| crystal | symmetry | system | method | remark | result | experiment |
|---|---|---|---|---|---|---|
| rhombohedral In6Sn | R-3 | Pb atom occupying a Sn lattice site, 1 of 5 replaced | DFT-r2SCAN | doubtful | density of states within about 0.4 eV of the Fermi energy 0.501 states/eV per atom | - |
| rhombohedral Mg3Zn4S5Se2 | R3m | - | DFT-HSE06 | - | theoretical max. energy gap near EF 2.964 eV; theoretical energy of the lowest unoccupied state relative to the highest occupied state 2.964 eV | - |
| trigonal Zr2TiMo3N6 | P312 | S atom occupying a N lattice site, 1 of 18 replaced | DFT-r2SCAN | doubtful: the cells may differ in a second way, such as a distortion that only some of them made, so their differences needn't come from the stated change | density of states within about 0.4 eV of the Fermi energy 0.319 states/eV per atom | - |
| monoclinic CaGeO3 | C2/c | neutral Ca vacancy (site 2 of 2), 40-site supercell | SOGGA | - | M_tot per cell 2.001 μ_B; maximum local spin moment 0.518 μ_B | - |
| θ-TaN | P-6m2 | Ba atom occupying a Ta lattice site, 1 of 18 replaced | DFT-PBEsol | - | ΔE_sub 7.70 eV | - |
| trigonal PtTe2 | P-3m1 | Al atom occupying a Pt lattice site, 1 of 9 replaced | DFT-r2SCAN | - | cell parameter a 4.022 Å; cell parameter along the c axis 5.783 Å; average distance from the impurity site to the 6 nearest atoms 2.748 Å; relative change in mean atomic volume 3.289 % | - |
| monoclinic SnGe5Se3Te3 | Cm | In atom occupying a Ge lattice site (site 2 of 5), 6.67% In doping | DFT-r2SCAN | - | cell parameter a 14.81 Å; unit-cell edge length b 4.115 Å; cell parameter along the c axis 12.10 Å; average distance from the impurity site to the 3 nearest atoms 2.852 Å; relative change in mean atomic volume 0.620 % | - |
| monoclinic Rb2HOCl | P21/m | (100) facet, 12.5 Å thick layer | DFT-PBEsol | - | electron affinity 0.99 eV | - |
| orthorhombic CsNa2F3 | Immm | O atom occupying a F lattice site (6-fold site), 1 of 15 replaced | DFT-HSE06 | doubtful | theoretical max. energy gap near EF 3.529 eV | - |
| Ti2Nb2CN3 | P4mm | - | DFT-HSE06 | doubtful: it includes the strain energy of another functional's geometry | ΔEf -1.32 eV per atom | - |
| monoclinic Sc3InAl3N7 | Cm | neutral O in an interstitial position, pure-element reservoirs, 42-atom supercell | OFR2 | doubtful: it includes the strain energy of another functional's geometry | ΔEf 0.01 eV | - |
| tetragonal ScRhCu2 | I4/mmm | - | DFT-r2SCAN | - | density of states within about 0.2 eV of the Fermi energy 0.296 states/eV per atom; average electron speed at the Fermi level 4.902 10⁵ m/s | - |
| CoPt7 | Fm-3m | - | PET-OMat-S (machine-learned potential) | - | bulk elastic modulus 222 GPa | - |
| monoclinic Al4InGaP4As2 | Cm | - | DFT-HSE06 | - | average distance from In to its 4 nearest neighbors 2.526 Å; average distance from Al to its 4 nearest neighbors 2.407 Å | - |
| hexagonal Hf3Pt2Ag3 | P-62m | - | r²SCAN-L | - | theoretical electronic band gap 0.00 eV | - |
| orthorhombic Zr3CAs | Cmcm | (110) facet, 6.6 Å thick layer | DFT-r2SCAN | - | density of states within about 0.2 eV of the Fermi energy 0.661 states/eV per atom | - |
| K2Mg2CuAgSe4 | P-1 | - | DFT-r2SCAN | - | Hill shear modulus 5.88 GPa; polycrystalline Young's modulus (Hill) 15.96 GPa; ν_VRH 0.356; aggregate compressional wave velocity VP 2.637 km s⁻¹; polycrystalline transverse sound velocity 1.245 km s⁻¹; Debye temperature ΘD from the average sound velocity 139.3 K | - |
| LuB12 | Fm-3m | (001) surface, 7.4 Å film | DFT-HSE06 | - | theoretical electronic band gap 0.00 eV | bulk LuB12 (Fm-3m): band gap = 0 eV (a metal, no gap) |
| tetragonal HoVO4 | I41/amd | (110) facet, 7.5 Å thick layer | DFT-PBEsol | - | VBM depth below vacuum 6.53 eV | - |
| tetragonal Sc4Zr5 | I4/mmm | (110) facet, 13.5 Å thick layer | r²SCAN+D3(BJ)-ATM | - | work function Φ 3.14 eV | - |
| trigonal Sc3Ir3Ge2Si | P31m | Pt atom occupying an Ir lattice site, 1 of 9 replaced | DFT-r2SCAN | - | density of states within about 0.4 eV of the Fermi energy 0.327 states/eV per atom | - |
| trigonal MgAu2AgAl2 | P-3m1 | - | DFT-r2SCAN | - | cell parameter a 4.492 Å; cell parameter along the c axis 5.750 Å; D_calc 9.587 g/cm3; mean nearest-neighbor separation 2.698 Å; shortest interatomic contact 2.610 Å | - |
| rhombohedral Mg4RhPd2Au | R-3m | - | BLYP | - | density of states within about 0.4 eV of the Fermi energy 0.366 states/eV per atom | - |
| orthorhombic NbPtPd4 | Cmmm | - | r²SCAN+D3(BJ)-ATM | - | density of states within about 0.4 eV of the Fermi energy 0.653 states/eV per atom | - |